Simulation summary

| formula | symmetry | system | experimental value | theory | result |
|---|---|---|---|---|---|
| Cd3O2Cl2 | P21/c | - | - | r2SCAN+rVV10 | ρ 5.38 g/cc; E_hull (compound itself excluded from the hull) 78 meV atom⁻¹; energy of cohesion 3.04 eV atom⁻¹ |
| CsLaS2 | R-3m, No. 166 | - | - | r2SCAN+rVV10 | ρ 4.32 g/cc; E_hull (compound itself excluded from the hull) -128 meV atom⁻¹; energy of cohesion 4.98 eV atom⁻¹ |
| InSe: monolayer InSe with 2 O and 1 H added, and 1 In and 1 Se removed, structure df2f15 | - | - | - | PBEsol | energy referenced to the starting point -0.49 eV |
| Zn(OH)2 | Cmc21 | pH: 7 | - | a Pourbaix diagram (r2SCAN+rVV10, with tabulated energies of ions and oxides) | ΔG_pbx (pH 7, 1.23 V) 0.06 eV atom⁻¹; mole fraction of constituent elements other than O and H leached or evolved as gas at 1.23 V, pH 7 100 %; volume of O-bearing solid corrosion products normalized to the volume of material consumed (pH 7, 1.23 V) 0.0 |
| LuCuGa3 | I4mm | - | - | BEEF-vdW | calculated bandgap 0.00 eV |
| cubic rubidium calcium fluoride | - | - | density = 3.429 g/cm³ (cubic perovskite, 298 K, X-ray density) | DFT-r2SCAN | ρ 3.44 g/cc; E_hull (compound itself excluded from the hull) -8 meV atom⁻¹; energy of cohesion 4.81 eV atom⁻¹ |
| Li3SrAlS4 | I222, No. 23 | - | - | r2SCAN+rVV10 | ρ 2.53 g/cc; energy of cohesion 4.17 eV atom⁻¹ |
| YAc3 | Pm-3m | - | - | DFT-PBE | net magnetization 0.00 μB per atom |
| CuAlSiSe4 | I-4 | (001) surface | - | r2SCAN+rVV10 | ionization potential (semilocal DFT) 5.00 eV; χ (semilocal DFT) 3.33 eV |
| Na2Ti2As2H(001) slab | I4/mmm, No. 139 | - | - | r2SCAN+rVV10 | E_surf 0.38 J m⁻² |
| Ba2CuO2Br | R-3m, No. 166 | - | volume = 25.94 Å³/atom (diffraction) | r2SCAN+rVV10 | average volume per atom 25.7 Å^3/atom |
| LaCoO3 | R-3c | no spin | LaCoO3 (Pm-3m): volume = 11.15 Å³/atom (diffraction) | r2SCAN+U | average volume per atom 11.0 Å^3/atom |
| MgPtAs(110) slab | F-43m, No. 216 | - | - | DFT-r2SCAN | E_surf 0.94 J m⁻² |
| half-Heusler HfIrSb | - | - | - | r2SCAN+D4 | ρ 13.18 g/cc; E_hull (compound itself excluded from the hull) -282 meV atom⁻¹ |
| Ba2LaPt2 | P-3m1, No. 164 | - | - | r2SCAN+rVV10 | E_form -0.86 eV atom⁻¹ |
| strontium hydroxide bromide | C2/m, No. 12 | - | - | DFT-r2SCAN | net magnetization 0.00 μB per atom |